DFT results

Formula; Symmetry; System; Functional; Remark; Volume [Å³ per atom]; measured
CsRbLi2Mg2O4; Cm; -; MACE-MPA-0+D3(BJ) (machine-learned potential); -; 14.7; -
Ba3SiO; Imma; at 3 GPa; BEEF-vdW; -; 29.2; -
monoclinic Au2Te2Se; C2/m; -; HSE06; -; 23.5; -
2H-gallium(II) sulfide; -; +3% strain applied along the [11-20] axis; optB88-vdW; -; 22.5; unstrained GaS (P63/mmc): volume 21.57 Å³/atom (diffraction)
trigonal Cd3HgMn2Te6; P3m1; -; CAM-B3LYP; not the ground state; 34.7; -
Mg4SSe3; Pm-3m; at 3 GPa; PET-OMAD-S (machine-learned potential); -; 18.7; -
orthorhombic HgCd3Te4; Amm2; -; vdW-DF2; -; 39.8; -
cubic Sc4P3N; Pm-3m; -; HISS; -; 16.9; -
rhombohedral potassium niobium oxide; -; -; PET-OMat-S (machine-learned potential); -; 13.7; KNbO3 (P4mm): volume 12.98 Å³/atom (diffraction)
Cs2TaOBrF4; I4mm; -; WC; -; 23.5; -
tetragonal Ta4NiCo; I422; +1.5% strain applied along the [001] axis; HSE06; -; 15.5; -
rhombohedral La2Sc2InN5; R3m; -; PBEsol; -; 14.0; -
trigonal B3As2Sb; P3m1; -; PBEsol; -; 15.1; -
monoclinic Mg2HfTiN4; P2/m; +0.5% strain applied along the [001] axis; r2SCAN; -; 10.5; -
tetragonal KMgSb; P4/nmm; -; PET-OMAD-S (machine-learned potential); -; 31.1; volume 31.65 Å³/atom (diffraction)
hexagonal Ti2Ge; P63/mmc; -; r2SCAN; -; 15.6; -
tetragonal HfTi2AlB; P4/mmm; -; PBEsol; -; 16.2; -
Ti6Zn2C; P4/mmm; -; HISS; -; 14.9; -
orthorhombic Zr2Ta2CoIrSi4; C222; -; MACE-MPA-0 (machine-learned potential); -; 16.3; -
hexagonal nickel carbodiimide; P-6m2; pressure: 4 GPa; BEEF-vdW; -; 9.8; NiCN2 (P63/mmc) at ambient pressure: volume 9.98 Å³/atom (293 K, diffraction)
monoclinic In2Te; C2/m; -4.5% isotropic strain within the (001) plane; PBEsol; -; 28.8; -
AlGaSe3; Cc; -; SevenNet-l3i5 (machine-learned potential); -; 29.1; -
orthorhombic MgHg2S3; Immm; -; r2SCAN; -; 20.1; -
cubic aluminum nitride; F-43m; -; MACE-MPA-0 (machine-learned potential); -; 10.7; AlN (P63mc): volume 10.43 Å³/atom (diffraction)